Computed values

We ran r2SCAN+U on CrYGeO<sub>5</sub> (space group Pbam) and found that its main component V<sub>zz</sub> of the EFG tensor at Ge is 3.21 ×10²¹ V/m², its EFG asymmetry parameter η at the Ge site is 0.04, its unsigned quadrupole coupling constant (QCC) of Ge is 15.2 MHz and its maximum germanium nuclear quadrupole resonance (NQR) frequency is 2.54 MHz.
We ran r²SCAN on InRhAg<sub>2</sub> (space group P4/mmm) and found that its ε″ (interband, 3 eV) is 15 and its ε″ (interband, 5 eV) is 6.0.
We ran r²SCAN on ZnMg<sub>2</sub>Ca<sub>2</sub> (space group R-3m) and found that its spectral position of the reflectivity minimum is 500 nm and its reflectivity at the dip wavelength is 66 %.
When C<sub>12</sub>H<sub>7</sub>CuN<sub>6</sub>O<sub>2</sub> (space group P2<sub>1</sub>) is calculated with r2SCAN+rVV10, the distance to the convex hull is 294 meV/atom, the cohesive energy is 5.29 eV/atom and the D<sub>calc</sub> is 1.73 g/cm3.
We ran r2SCAN+rVV10 on BaAu2Bi2 (space group I4/mmm) and found that its elastic constant C<sub>11</sub> is 76.0 GPa, its elastic constant C<sub>12</sub> is 63.5 GPa, its elastic constant C<sub>13</sub> is 55.4 GPa, its elastic constant C<sub>33</sub> is 78.2 GPa, its elastic constant C<sub>44</sub> is 15.2 GPa and its elastic constant C<sub>66</sub> is 31.1 GPa.
When Ga<sub>3</sub>La<sub>12</sub>N<sub>4</sub> (space group Im-3m) is calculated with r2SCAN+rVV10, the first-neighbor distance r(La–N) is 2.53 Å and the first-neighbor distance r(La–Ga) is 3.46 Å.
When CeTlSiS<sub>4</sub> (space group P-1) is calculated with HSE06, the computed smallest valence-to-conduction band separation at the same k-point is 3.38 eV.
We ran r²SCAN on Si (space group P2<sub>1</sub>/m) and found that its average volume per atom is 20.8 A^3/atom. In experiments on Si (Fd-3m), the volume is 20.02 Å³/atom (298 K, diffraction).
When Pd<sub>6</sub>Ba<sub>2</sub>P<sub>3</sub> (space group P-62m) is calculated with r²SCAN, the electronic density of states at the Fermi level N(E<sub>F</sub>) is 0.25 per eV per atom.
We ran r2SCAN+rVV10 on Tl2USnS4 (space group P2/m) and found that its computed smallest valence-to-conduction band separation at the same k-point is 0.84 eV.
When Ti3IrSe6 (space group R-3) is calculated with r²SCAN, the density of states at the Fermi level with spin-orbit coupling is 0.57 per eV per atom.
We ran r²SCAN on La5CO4 (space group I4/m) and found that its real part of the dielectric constant at a wavelength of 633 nm is -1.3 and its ε<sub>2</sub> at 633 nm is 3.5.